Calculated properties

Task: estimate the HSE03 result for the (100) CGe2Mn2Zr2 surface (I4/mmm) (3.8 Å thick).
Answer: DOS within ~0.2 eV of E_F 0.420 states/eV per atom, spin polarization near the Fermi level 25.62 % and maximum local spin moment 4.301 μB

Task: estimate the LDA result for the (11-20) AlGa3N4 surface (R3m) (7.9 Å thick).
Answer: valence band maximum below the vacuum level 5.91 eV

Task: estimate the r2SCAN result for a neutral H interstitial in Ta2MoVS8 (Pmm2) (24-atom cell, from the pure elements) (remark: doubtful: it includes the strain energy of another functional's geometry).
Answer: E_form 0.08 eV

Q: What does PBEsol give for Ca2LaN2 (R-3m)?
A: The DOS within ~0.2 eV of E_F is 0.208 states/eV per atom, the Hill-averaged shear modulus G_H is 17.18 GPa, the Hill Young's modulus E_H is 46.10 GPa, the elastic stiffness coefficient c11 is 132.7 GPa, the elastic stiffness coefficient c12 is 38.65 GPa and the elastic stiffness coefficient c13 is 13.47 GPa.

Q: What does HSE12s give for the (110) surface of RhPdZnAl (P4mm) (4.3 Å film)?
A: The DOS within ~0.2 eV of E_F is 0.282 states/eV per atom.

Task: estimate the HSE12s result for CdCsLiSe2 (I-4m2).
Answer: hole conductivity effective mass (directional harmonic mean) 0.638 m0

Task: estimate the HSE06 result for O15Sb4Sr5 (P-3m1).
Answer: mean atomic volume 13.3 Å³/atom

Q: What does PET-OMat-S (machine-learned potential) give for neutral Vac_Mg in Co9LaMg2 (C2/m) (36-atom supercell, referenced to the pure elements)?
A: The E_form is 2.53 eV.

Task: estimate the HSE03 result for BaCoO5Ta (C2/c).
Answer: maximum local spin moment 3.030 μB

Q: What does HSE06 give for neutral Cr_i in CrO2Sn (P63/mmc) (32-atom supercell, referenced to the pure elements) (remark: doubtful: it includes the strain energy of another functional's geometry)?
A: The E_form is 2.78 eV.

Experiment gives VRh3 (Pm-3m) a volume of 13.55 Å³/atom (diffraction).
Q: What does PBEsol give for VRh3 (Pm-3m)?
A: The mean atomic volume is 13.2 Å³/atom.

Q: What does r2SCAN give for a neutral Ge vacancy in Ni5Ge2 (Cccm) (28-atom cell)?
A: The DOS within ~0.4 eV of E_F is 0.815 states/eV per atom.

Q: What does r2SCAN+SOC give for the (100) Ba2CuN2 surface (I4/mmm) (4.0 Å thick)?
A: The specific surface energy is 0.62 J/m².

Measurements on AlSiP3 (Pnma) find a volume of 17.61 Å³/atom (diffraction).
Task: estimate the PET-OMAD-S (machine-learned potential) result for AlSiP3 (Pnma).
Answer: mean atomic volume 17.5 Å³/atom

Q: What does HSE06 give for AgBaZn2 (R-3m) (remark: doubtful: it includes the strain energy of another functional's geometry)?
A: The E_f is -0.19 eV atom⁻¹.

Task: estimate the LDA result for AsBiCaMg2 (P3m1).
Answer: calculated widest band gap in the vicinity of the Fermi level 0.475 eV and calculated HOMO-LUMO energy gap ΔE_HL 0.475 eV

Q: What does r2SCAN give for a film, in (001) orientation, of CoIr3Ru (ca. 10 Å thick, in the ordered crystal's own setting, outermost Ir sites occupied by Cu)?
A: The magnetic moment is 0.67 μB per atom.

Q: What does PBEsol give for CdCl2OPb (P21/c)?
A: The E_f is -1.19 eV atom⁻¹.

Q: What does PET-OMat-S (machine-learned potential) give for Zn_Pt in Pt4W (C2/m) (1 of 24 replaced)?
A: The substitution energy is -0.45 eV.

Task: estimate the rVV10 result for a two-dimensional crystal of PtTe6V2 (C2/m) (2-layer slab).
Answer: cleavage energy 0.55 J/m²

Task: estimate the r2SCAN+SOC result for a neutral Bi-on-Au antisite in PdAuBi6 (R-3) (32-atom cell, from the pure elements) (remark: doubtful: it includes the strain energy of another functional's geometry).
Answer: E_form 0.53 eV

Q: What does r2SCAN give for neutral vanadium on the Te site in Cu3Se2Te2V (Cmm2) (32 atoms per supercell)?
A: The cell spin magnetic moment is 5 μB and the maximum local spin moment is 3.078 μB.

Q: What does HSE06 give for the (110) AlTi2W surface (Fm-3m) (11.1 Å thick)?
A: The DOS within ~0.2 eV of E_F is 0.674 states/eV per atom.

Task: estimate the PBEsol result for Si_Ge in Cu3GeMg2 (R-3m) (1 of 4 replaced).
Answer: DOS within ~0.4 eV of E_F 0.263 states/eV per atom